Q: What does DFT-PBEsol give for Mg2SnS3 (P-3m1)?
A: The mean atomic volume is 19.7 Å3/atom.

Task: estimate the DFT-PBE result for a substitutional molybdenum impurity at the hafnium site in TiHfCN (R3m) (1 in 7).
Answer: density of states N(E) averaged over approximately EF ± 0.4 eV 0.274 states/eV per atom

Q: What does vdW-DF give for Mo4S5Se3 (P3m1)?
A: The computed max. energy gap near EF is 0.497 eV and the computed HOMO-LUMO gap is 0.497 eV.

Q: What does DFT-PBE give for the PbSi5C6(10-10) surface (P31m) (4.8 Å film)?
A: The E_vac − E_CBM is 5.24 eV.

Task: estimate the DFT (r2SCAN) result for Zr4NiPd3Sn4 (P-43m).
Answer: formation energy -0.84 eV atom⁻¹

Q: What does PET-OMAD-S (machine-learned potential) give for a substitutional bismuth impurity at the tantalum site in a sheet of TaS2 (under +4% of biaxial strain in its plane, 1 in 12)?
A: The energy of substitution is 2.66 eV.

Task: estimate the PET-OMAD-S (machine-learned potential) result for the PbSiGe2(010) surface (Cm) (8.4 Å film).
Answer: γ_surf 0.80 J/m^2

Task: estimate the DFT (r2SCAN) result for the Si2GeSn(11-20) surface (R3m) (8.3 Å film, hydrogen-capped).
Answer: ionisation energy 4.71 eV

Q: What does revPBE+D3(BJ) give for Al5InGa2N8 (Cm) (remark: doubtful: it includes the strain energy of another functional's geometry)?
A: The mixing enthalpy with respect to Pm In3GaN4 and Pm Al3GaN4 is 22.32 meV per atom.

Q: What does PET-OMAD-S (machine-learned potential) give for a neutral germanium-on-silicon antisite (next to 3 Si and 1 Sn) in Si3GeSn2 (P3m1) (24-atom cell, from the pure elements)?
A: The formation energy E_f is -0.12 eV.

In the lab, BaTiO3 (R3m) shows a = 5.654, c = 6.954 Å (diffraction). In the lab, BaTiO3 (perovskite, P4mm) shows a density of 6.02 g/cm³.
Q: What does DFT-PBE give for rhombohedral BaTiO3 (R3m)?
A: The unit-cell parameter a is 5.749 angstrom, the c lattice constant is 7.097 angstrom, the D_calc is 5.719 g cm⁻³, the average nearest-neighbor distance is 2.058 angstrom and the average nearest-neighbor distance around Ba (CN = 12) is 2.885 angstrom.

Q: What does DFT-PBEsol give for Al3AsSb2 (Imm2) (remark: doubtful: it includes the strain energy of another functional's geometry)?
A: The formation energy is -0.19 eV atom⁻¹.

Q: What does DFT-PBE give for Na2Au2PbGe (Cm)?
A: The formation energy is -0.28 eV atom⁻¹.

Task: estimate the DFT-PBEsol result for a substitutional phosphorus impurity at the oxygen site (4-fold site) in M'-YTaO4 (P2/c) (6.25% P).
Answer: unit-cell parameter a 5.129 angstrom, b 5.434 angstrom, c lattice constant 5.534 angstrom, mean separation between the doped site and its nearest neighbour (NN) 2.383 angstrom and per-atom volume change ΔV/V0 5.068 %

Q: What does MACE-MPA-0 (machine-learned potential) give for a neutral niobium vacancy (site 7 of 8) in Nb4CP3 (P3m1) (48-atom cell, from the pure elements)?
A: The formation energy E_f is 2.14 eV.

Task: estimate the HSEsol result for the monoclinic Cu2SnS3(010) surface (11.6 Å film) (remark: doubtful: the cells may differ in a second way, such as a distortion that only some of them made, so their differences needn't come from the stated change).
Answer: E_vac − E_CBM 5.13 eV